## monoclinic CuAl (Pm)
r2SCAN+SOC results
V/N: 13 Å³/atom
experimental value: CuAl (C2/m): volume 14.03 Å³/atom (diffraction)

## AgMnInTe3 (P1)
PET-OMat-S (machine-learned potential) results
V/N: 34 Å³/atom

## Cu2ZnSnSe4 (I-42m)
r2SCAN results
V/N: 23 Å³/atom
experimental value: volume 22.93 Å³/atom (diffraction)

## ZnSnAs2 (R3m)
vdW-DF-C09 results
V/N: 25 Å³/atom
experimental value: ZnSnAs2 (I-42d): volume 25.04 Å³/atom (diffraction)

## In3GaNP2As (Pm)
HSE03 results
V/N: 22 Å³/atom

## hexagonal KZnSb (P63/mmc)
r2SCAN results
V/N: 31 Å³/atom
experimental value: volume 31.24 Å³/atom (diffraction)

## hexagonal RbBC (P63/mmc)
WC results
V/N: 13 Å³/atom

## rhombohedral CaSb2TiO6 (R3)
PBEsol+U results
V/N: 14 Å³/atom

## GaAl5P5Sb (P3m1)
PBEsol results
V/N: 22 Å³/atom

## CdZnGa6 (P4/mmm)
HSE06 results
V/N: 19 Å³/atom

## BaNa2SnS2Se2 (C2)
PBEsol results
V/N: 28 Å³/atom

## tetragonal SnGe2Si5 (I-42m)
r2SCAN results
V/N: 22 Å³/atom

## orthorhombic CdZnSeTe (I212121), 8 GPa
LDA results
V/N: 24 Å³/atom

## tetragonal K4H3F (I4/mmm), 6 GPa
r2SCAN results
V/N: 17 Å³/atom

## rhombohedral InAlSb2 (R3m), (0001) biaxial strain, ε = -1.5%
PBEsol results
V/N: 31 Å³/atom

## monoclinic Mg3ZnO4 (C2/m), (100) biaxial strain, ε = +1.5%
PBEsol results
V/N: 10 Å³/atom